Simulation summary

Formula, Symmetry, Case, Theory, Remark, Mean atomic volume [Å3/atom], expt.
La2TiBiO6, P4/mmm, -, SevenNet-0 (machine-learned potential), -, 15.1, -
TmNi4C4 (thulium nickel carbide), P4_2/n, -, GGA-PBE, -, 10.2, -
Ga2AlN3 (gallium aluminum nitride), P3m1, at 16 GPa, GGA-PBEsol, -, 10.3, -
ordered Si0.5Sn0.5, R-3m, -, r²SCAN, -, 27.1, -
MgBe4Au3 intermetallic, R3, -, MACE-MPA-0 (machine-learned potential), -, 13.1, -
Zn2CdTe3, Cmc21, -, MACE-MPA-0 (machine-learned potential), -, 32.0, -
body-centered cubic potassium metal, -, -, GGA-PBEsol, doubtful, 68.9, volume = 75.62 Å³/atom (diffraction)
NiSi2, Fm-3m, -, GGA-PBE, -, 13.5, volume = 13.17 Å³/atom (diffraction)
SbAgSn2Al2, P-6m2, -, PET-OMat-S (machine-learned potential), -, 23.2, -
AlP (aluminium phosphide), P6_3/mmc, -, LDA, -, 23.9, -
Sn3GeSi2N8, Pm, -1% biaxial strain in the (001) plane, GGA-PBE, -, 13.8, -
BaSrTi2O6 (BST50), Fm-3m, +1.5% biaxial strain in the (001) plane, rigid-ion Morse (force field), -, 12.6, -